Computed values

When Ta (P63/mmc, no. 194) is calculated with PBEsol, the atomic volume is 18.2 A^3/atom. Measurements on Ta (P-421m) find a volume of 18.44 Å³/atom (295 K, diffraction). When Mg6CoNiAu4 (I4/mmm) is calculated with r2SCAN (remark: doubtful: the cells may be in different spin or electronic states, so their differences needn't come from the stated change), the atomic volume is 16.3 A^3/atom. When SrSn5Te6 (C2/m, no. 12) is calculated with PBEsol, the atomic volume is 32.2 A^3/atom. When Hf2TaNb3W2Si4 (Pm, no. 6) is calculated with r2SCAN, the atomic volume is 16.2 A^3/atom.